PtSn2S3Se3 (#156) / PET-OMat-S+D3(BJ) (machine-learned potential) / volume: 22.0 Å³ per atom
GaScF6 (#225) / r2SCAN / volume: 14.8 Å³ per atom
CdSe (P42/mnm) / PET-MAD-S 1.6 (machine-learned potential) / volume: 30.3 Å³ per atom [expt.: CdSe (P63mc): volume = 28.05 Å³/atom (diffraction)]
Cd6S5Se (#157) / r2SCAN / lowest optical phonon at the zone centre (negative if imaginary): 40.59 cm⁻¹ / mean lattice thermal conductivity at 300 K: 9.271 W/(m K) / lattice thermal conductivity across the c axis at 300 K: 8.857 W/(m K) / lattice thermal conductivity along the c axis at 300 K: 10.10 W/(m K) / mean lattice thermal conductivity at 300 K with a single isotope of each element: 9.520 W/(m K)